Calculations on the (10-10) surface of InGa5P3As3 (space group P31m) (18.1 Å film) with PBE yield an electron affinity of 4.02 eV.

With PBE0@PBE, we obtain for a sheet of 4H-SnS₂ (space group #186) (1 layer) an electron affinity of 4.59 eV. In the lab, SnS2 (P-3m1) shows an electron affinity of 4.16 eV (single crystal, 300 K, slight surface contamination, possible band bending, XPS and IPES).

Calculations on a sheet of HfSSe (space group #186) (3 layers) with PBE+D3(BJ) (remark: doubtful) yield an electron affinity of 5.65 eV.

With r2SCAN, we obtain for the GaN(101̄0) surface (5.6 Å film) an electron affinity of 3.80 eV. As measured, the (10-10) surface of GaN (P63mc) has an electron affinity of 4.06 eV ((10-10) face, scanning tunnelling spectroscopy in vacuum).